AlSb in P63/mmc, +2% biaxial strain in the (0001) plane; LDA (remark: without LO-TO splitting); highest phonon wavenumber at q = 0 (without LO–TO splitting) 301 cm⁻¹ [lab value: unstrained AlSb (F-43m): highest zone-centre phonon = 319 cm⁻¹ (infrared reststrahlen reflectivity)]
KInC₂O₆ in #148, +0.8% biaxial strain in the (0001) plane; r2SCAN; atomic volume 13.2 Å³/atom
CoIr₃Sb₄Se₄ in #146; r2SCAN; lowest zone-center optical phonon frequency (negative if imaginary) 101.0 cm⁻¹
SrGeCl in R-3m; HSE06; calculated lowest direct band-gap energy E_dir 0.335 eV; hole conductivity effective mass (directional harmonic mean) 1.128 mₑ
Rh₅Sn in #65; mBEEF; density of states within about 0.4 eV of the Fermi energy 1.049 states/eV per atom
SrMgGe in Pnma, on the lattice of SrMgSi; r2SCAN; avg. NN distance rNN 2.939 Å; Ge-site bond length averaged over the 9 nearest neighbours 3.099 Å
BeLiVO4 in I-4, +2.25% biaxial strain in the (100) plane; PBEsol; ε(0) 7.9
SrCaSe4 in P2/c; LDA (remark: doubtful: this method may have relaxed the cell to another structure than the given one); average electron effective mass 0.33 mₑ
Hf2SiGeO8 in I-4m2; r2SCAN; lowest zone-center optical phonon frequency (negative if imaginary) 128.5 cm⁻¹
CsNaPH in #156, at 2 GPa; PBEsol; calculated lowest direct band-gap energy E_dir 1.725 eV
Li₄IClBr₂ in #82; WC; formation energy -1.62 eV per atom
TaNb₂N₃ in #8; revTPSS (remark: doubtful: it includes the strain energy of another functional's geometry); formation energy -1.23 eV per atom
Nb2Ti2GeSi in P4mm; MACE-MPA-0 (machine-learned potential); elastic constant C44 84.82 GPa; Poisson's ratio νH in the Hill approximation 0.313; longitudinal sound speed in the polycrystalline material 6.004 km/s; polycrystalline shear wave velocity 3.135 km/s; Debye temperature from elastic constants 415.3 K
K3Zn2F7 in I4/mmm, +2.4% biaxial strain in the (100) plane; optB88-vdW; atomic volume 15.4 Å³/atom [lab value: unstrained K3Zn2F7 (I4/mmm): volume = 14.54 Å³/atom (diffraction)]
AgCr₂BiF₈ in #97; r2SCAN (remark: without LO-TO splitting); highest phonon wavenumber at q = 0 (without LO–TO splitting) 486 cm⁻¹
CsCaLaI₆ in #149; PET-MAD-S 1.6 (machine-learned potential) (remark: without LO-TO splitting); highest phonon wavenumber at q = 0 (without LO–TO splitting) 182 cm⁻¹
Pb₂Fe₂OS₂F₂ in #139; HSE06 (remark: doubtful); calculated Eg 1.61 eV
SrCaZrPbO6 in R3; r2SCAN; lattice constant a 5.811 Å; unit-cell parameter c 14.40 Å; mass density 6.174 g/cc; avg. NN distance rNN 2.163 Å; min. Ca–1NN distance 2.382 Å; d_max from Ca to its first coordination shell 2.472 Å
Sc3In2GaN6 in P3m1; rev-vdW-DF2; formation energy -0.97 eV per atom
MgZr₂C in #166; HSE06; calculated Eg 0.00 eV
MgTaPt₂ in #123; r2SCAN; density of states within about 0.4 eV of the Fermi energy 0.380 states/eV per atom
BiAuOSe in #67; r2SCAN; density of states within about 0.2 eV of the Fermi energy 0.017 states/eV per atom
HgMg₃O₄ in #115; MACE-MPA-0 (machine-learned potential); atomic volume 13.5 Å³/atom
Fe₆SnGe in #123; PBEsol (remark: without LO-TO splitting); highest phonon wavenumber at q = 0 (without LO–TO splitting) 277 cm⁻¹